Q: What does DFT (PBE) give for NbTiSiGe (Cm, no. 8)?
A: The a-axis length is 8.895 Å, the cell length b is 3.620 Å and the c lattice constant is 4.658 Å.

Q: What does DFT (PBEsol) give for a (001)-oriented film of Co (~14 Å thick)?
A: The a-axis length is 2.454 Å, the average nearest-neighbor distance is 2.421 Å and the distance between the outermost atomic planes is 12.00 Å.

In the lab, In2CdSe4 (I-4) shows a = 5.81 Å (β, 300 K).
Q: What does r2SCAN meta-GGA give for defect chalcopyrite In2CdSe4?
A: The a-axis length is 5.942 Å and the c lattice constant is 11.66 Å.

Task: estimate the DFT (PBEsol) result for Ga3In2AlAs6 (P31m, no. 157).
Answer: a-axis length 7.098 Å, c lattice constant 6.760 Å, ρ_calc 5.153 g/cc, average nearest-neighbor distance 2.481 Å and minimum distance between any two atoms 2.426 Å

Task: estimate the DFT (PBEsol) result for NbTaTiC3 (Imm2, no. 44).
Answer: a-axis length 3.112 Å, cell length b 4.395 Å and c lattice constant 9.328 Å

Task: estimate the DFT (PBEsol) result for C incorporated on the N sublattice (CN) (next to 3 Al and 1 In) in ordered Al0.5In0.5N (R3m, no. 160) (dopant: C, 25%).
Answer: a-axis length 3.315 Å, c lattice constant 16.73 Å, average distance from the dopant site to its 4 nearest neighbors 2.080 Å and atomic volume change ΔΩ/Ω_0 3.260 %

Q: What does r2SCAN meta-GGA give for Cl incorporated on the N sublattice (ClN) (site 1 of 4) in ZrHf6N7 (C2/m, no. 12) (dopant: Cl, 14.3%)?
A: The a-axis length is 11.09 Å, the cell length b is 3.183 Å, the c lattice constant is 9.934 Å, the average distance from the dopant site to its 6 nearest neighbors is 2.625 Å and the atomic volume change ΔΩ/Ω_0 is 7.872 %.

Q: What does DFT (PBE) give for SnLa2 (P6_3/mmc, no. 194)?
A: The a-axis length is 5.674 Å, the c lattice constant is 6.941 Å, the ρ_calc is 6.804 g/cc, the average nearest-neighbor distance is 3.341 Å and the minimum distance between any two atoms is 3.276 Å.

When TiGe2 (Fddd) is measured, a = 8.618, b = 5.037, c = 8.796 Å (powder XRD, on the paper's own axes) and the density is 6.69 g/cm³ (TiSi2 type, X-ray).
Task: estimate the DFT (PBEsol) result for TiSi2-type TiGe2.
Answer: a-axis length 5.001 Å, cell length b 8.525 Å, c lattice constant 8.719 Å, ρ_calc 6.902 g/cc, average nearest-neighbor distance 2.606 Å and minimum distance between any two atoms 2.606 Å

Q: What does PBE+D3(BJ) give for I incorporated on the S sublattice (IS) (next to 3 Zr) in MoZrS4 (P-6m2, no. 187) (doped at 1 in 16, biaxially strained by -1.6% in the (0001) plane)?
A: The a-axis length is 3.284 Å, the c lattice constant is 12.52 Å, the average distance from the dopant site to its 3 nearest neighbors is 2.916 Å and the atomic volume change ΔΩ/Ω_0 is 3.567 %.

Task: estimate the r2SCAN meta-GGA result for AgRbF3 (Pm-3m, no. 221).
Answer: a-axis length 4.350 Å

Task: estimate the DFT (PBEsol) result for GeSi2N4 (P2_1/m, no. 11).
Answer: a-axis length 7.766 Å, cell length b 2.976 Å, c lattice constant 7.805 Å and β (conventional cell) 119.6 °

Q: What does DFT (PBEsol) give for ordered Hf0.25Zr0.75 (P6_3/mmc, no. 194)?
A: The a-axis length is 6.360 Å and the c lattice constant is 5.074 Å.

Task: estimate the DFT (PBEsol) result for Al4CuPt3 (R3, no. 146).
Answer: a-axis length 6.845 Å and c lattice constant 8.387 Å

Q: What does DFT-LDA give for TaNb2CN2 (Immm)?
A: The a-axis length is 3.103 Å, the cell length b is 4.379 Å, the c lattice constant is 9.305 Å, the ρ_calc is 10.69 g/cc, the average nearest-neighbor distance is 2.171 Å and the minimum distance between any two atoms is 2.161 Å.

Task: estimate the r2SCAN meta-GGA result for ordered In0.5Al0.5Sb (P3m1, no. 156).
Answer: a-axis length 4.486 Å, c lattice constant 7.403 Å, ρ_calc 4.958 g/cc, average nearest-neighbor distance 2.719 Å and minimum distance between any two atoms 2.681 Å